Calculated properties

[DFT (PBEsol)] cubic perovskite BaFeO₃, under biaxial strain of -1% in the (001) plane: DOS near E_F (about ±0.2 eV) = 0.215 states/eV per atom, spin polarization near the Fermi level = -17.73 %, maximum atom-resolved spin moment = 2.701 μB, energy difference ΔE with respect to the unstrained lattice = 2.147 meV atom⁻¹, avg. in-plane stress (+ = tension) = -3.064 GPa
[DFT (r2SCAN)] ZrSb2 in Fddd, -2.25% biaxial strain in the (100) plane: DOS near E_F (about ±0.2 eV) = 0.576 states/eV per atom
[revPBE] B₃In₃Sc in R3m, rhombohedral, under biaxial strain of +1.5% in the (0001) plane: DOS near E_F (about ±0.2 eV) = 0.389 states/eV per atom
[WC] Al₆NbTa in P4/mmm, tetragonal: DOS near E_F (about ±0.2 eV) = 0.131 states/eV per atom
[DFT (LDA)] S₄VW in P-6m2, hexagonal: DOS near E_F (about ±0.2 eV) = 0.504 states/eV per atom, maximum atom-resolved spin moment = 0.000 μB
[DFT (r2SCAN)] AlNbRu2 in P4/mmm: DOS near E_F (about ±0.2 eV) = 0.281 states/eV per atom, Fermi velocity averaged over the Fermi surface = 4.727 10⁵ m/s
[DFT (PBEsol)] Co₆MoNb in P-6m2, hexagonal: DOS near E_F (about ±0.2 eV) = 0.976 states/eV per atom
[DFT (LDA)] CoNiSi₂ in Pmn2₁, orthorhombic: DOS near E_F (about ±0.2 eV) = 0.322 states/eV per atom
[DFT (PBE)] HfN₃TiZr in Imm2, orthorhombic, under biaxial strain of +0.8% in the (001) plane: DOS near E_F (about ±0.2 eV) = 0.402 states/eV per atom, energy difference ΔE with respect to the unstrained lattice = 2.132 meV atom⁻¹, avg. in-plane stress (+ = tension) = 3.974 GPa
[AM05] Ge₂Ni₃PdSi₂ in Pm, monoclinic, +1.5% equibiaxial strain in (010), other strain components zero: DOS near E_F (about ±0.2 eV) = 0.322 states/eV per atom
[DFT (PBE)] Li₂MoO₄Zr in P-6m2, hexagonal: DOS near E_F (about ±0.2 eV) = 0.640 states/eV per atom
[DFT (LDA)] 3R-NbSe₂: DOS near E_F (about ±0.2 eV) = 0.852 states/eV per atom, Fermi velocity averaged over the Fermi surface = 2.704 10⁵ m/s, direction-averaged Drude plasma frequency = 3.092 eV, in-plane Drude plasma frequency = 3.452 eV, unscreened plasma frequency along c = 2.202 eV, (ρλ)_avg over directions = 15.75 10⁻¹⁶ Ω m² [measured: NbSe2 (P63/mmc): plasma energy 1.21 eV (along c, conductivity sum rule to 8), plasma energy 2.71 eV (in the basal plane, from the integrated optical conductivity, on a single crystal)]